Within LDA, Ni2Cu3Al5 (Cm) (remark: doubtful: it includes the strain energy of another functional's geometry) is found to have a formation energy from the elements of -0.41 eV atom⁻¹.
Within rev-vdW-DF2, Ge6S3Se2Te (#1) is found to have a formation energy from the elements of -0.33 eV atom⁻¹.
Sn4Hg2Se3Te3 (Pm) was studied in PBEsol, where its formation energy from the elements equals -0.27 eV atom⁻¹.
Within HSE06, Ni2Si (#189) (remark: doubtful: it includes the strain energy of another functional's geometry) is found to have a formation energy from the elements of -0.57 eV atom⁻¹. As measured, Ni2Si (Pnma) has a formation enthalpy of -141 kJ/mol (thermochemical value of Oelsen and Samson-Himmelstjerna).
Within r2SCAN, Au6Ba2GaZn (#166) is found to have a formation energy from the elements of -0.57 eV atom⁻¹.
Within r2SCAN, Sc4HfPd5 (P4/mmm) is found to have a formation energy from the elements of -0.87 eV atom⁻¹.
A two-dimensional structure of HfNbS2Te2 (#10) (1L nanosheet) was studied in PBEsol (remark: doubtful: it includes the strain energy of another functional's geometry), where its formation energy from the elements equals -0.94 eV atom⁻¹.
Within PBEsol, Al2Co3Si (#123) is found to have a formation energy from the elements of -0.63 eV atom⁻¹.
La4AsPTe2 (Pmm2) was studied in LDA+SOC (remark: doubtful: it includes the strain energy of another functional's geometry), where its formation energy from the elements equals -1.59 eV atom⁻¹.
Within SOGGA, MgSc4Al5 (P4/mmm) (remark: doubtful: it includes the strain energy of another functional's geometry) is found to have a formation energy from the elements of -0.35 eV atom⁻¹.
Within PET-OMat-S (machine-learned potential), Fe3PbGe2 (P6/mmm) is found to have a formation energy from the elements of 0.04 eV atom⁻¹.
Within MACE-MPA-0 (machine-learned potential), Al5Ni4Ru (#123) is found to have a formation energy from the elements of -0.67 eV atom⁻¹.
AgCdLiSe4Si (#82) was studied in HSE06, where its formation energy from the elements equals -0.72 eV atom⁻¹.
HfS2Te2Zr (#10) was studied in r2SCAN+D3(BJ)-ATM, where its formation energy from the elements equals -1.43 eV atom⁻¹.
Within HSE06, As4CdPbSnZn (#82) (remark: doubtful: it includes the strain energy of another functional's geometry) is found to have a formation energy from the elements of -0.15 eV atom⁻¹.
GaLa2Pt (#11) was studied in PBEsol, where its formation energy from the elements equals -0.81 eV atom⁻¹.
Within PBEsol, As3BiSe6 (#11) is found to have a formation energy from the elements of -0.17 eV atom⁻¹.
BLa2Pd6 (#164) was studied in r2SCAN+SOC (remark: doubtful: it includes the strain energy of another functional's geometry), where its formation energy from the elements equals -0.72 eV atom⁻¹.
CoFeNi6Pt4 (#71) was studied in PBEsol, where its formation energy from the elements equals -0.10 eV atom⁻¹.
YZn2Zr (#225) was studied in PET-MAD-S 1.6 (machine-learned potential), where its formation energy from the elements equals -0.29 eV atom⁻¹.
CoNi4RhSi6 (#139) was studied in MACE-MPA-0 (machine-learned potential), where its formation energy from the elements equals -0.34 eV atom⁻¹.
Within vdW-DF2, Al5Rh2 (#194) (remark: doubtful: it includes the strain energy of another functional's geometry) is found to have a formation energy from the elements of -0.70 eV atom⁻¹.
Within MACE-MPA-0+D3(BJ) (machine-learned potential), AgO7Se2Ta (#63) is found to have a formation energy from the elements of -1.53 eV atom⁻¹.
CoNiPtSi3 (#160) was studied in r2SCAN+rVV10, where its formation energy from the elements equals -0.33 eV atom⁻¹.
Within BEEF-vdW, AgAl4Co2Ni (#65) (remark: doubtful: it includes the strain energy of another functional's geometry) is found to have a formation energy from the elements of -0.42 eV atom⁻¹.
Within LDA, MoPt8 (I4/mmm) (remark: doubtful: it includes the strain energy of another functional's geometry) is found to have a formation energy from the elements of -0.18 eV atom⁻¹.
ClCr2F2I5Tl4 (#12) was studied in r2SCAN, where its formation energy from the elements equals -1.25 eV atom⁻¹.
CaCu2Al (R3m) was studied in r2SCAN, where its formation energy from the elements equals -0.19 eV atom⁻¹.
Within r2SCAN, Al2C2Cr3W (#156) is found to have a formation energy from the elements of -0.07 eV atom⁻¹.
La3YPtCu3 (Pmm2) was studied in vdW-DF2, where its formation energy from the elements equals -0.54 eV atom⁻¹.
As3Ca2Pd6 (#189) was studied in HSE06 (remark: doubtful: it includes the strain energy of another functional's geometry), where its formation energy from the elements equals -0.86 eV atom⁻¹.
AlNZr3 (#63) was studied in r2SCAN, where its formation energy from the elements equals -1.12 eV atom⁻¹.